crystal, symmetry, system, measured, method, remark, result
Zr3S4, C2/m, -, -, DFT (r2SCAN), -, formation enthalpy -1.82 eV/atom
La₈Si₅ON₁₄, P1̄, -, -, DFT (r2SCAN), -, bulk elastic modulus 134 GPa
LiIrSn₄, I4/mcm, -, -, DFT (r2SCAN), -, formation enthalpy -0.28 eV/atom
Ca2Ta2O7, P21, -, -, DFT (r2SCAN), -, calculated E_gap 3.93 eV
YTiGe, I4/mmm, -, volume = 20.85 Å³/atom (diffraction), r²SCAN+rVV10, -, mean atomic volume 21.0 Å^3/atom
PbZrO4, P2/c, "(111) surface, on: cation", -, DFT (r2SCAN), with the H2O split, adsorption energy for H₂O bound to a cationic metal or metalloid centre -1.62 eV; H₂O adsorption energy minus NH₃ adsorption energy on a metal/metalloid cation 0.00 eV
V4As3, C2/m, -, -, DFT (r2SCAN), -, elongation of the equilibrium crystal shape 1.11; flatness of the Wulff polyhedron 1.021; area fraction of the dominant facet family in the Wulff shape 15 %; average surface energy of the equilibrium crystal shape 1.42 J m-2; formation energy E_f of 5 nm NPs -0.453 eV/atom; sphericity Ψ of the equilibrium particle shape 0.94
AuBe5-type UNi₅, -, -, -, DFT (r2SCAN), -, G-modulus 80 GPa; E-modulus 211 GPa
ZrTi₂O₆, P1, -, -, a fit to the RPA's screening (on r²SCAN's bands), -, inverse screening length 1.44 Å⁻¹
AlGeTe₃, P3̄1m, -, -, r²SCAN+D4, -, mean atomic volume 30.1 Å^3/atom
La₆Au₂N, P2₁/c, neutral V_{N}, -, DFT (r2SCAN), -, change in total supercell magnetisation on introducing a vacancy -2.01 μ_B
Pb4Sn11TaTe16, Cm, (010) surface, -, r²SCAN+rVV10, -, surface energy 0.47 J m-2